First-principles data

cubic VO (Pm-3m, #221), no spin | DFT-PBE | volume 10.0 Å³ per atom [expt.: VO (Fm-3m): volume 8.57 Å³/atom (diffraction)]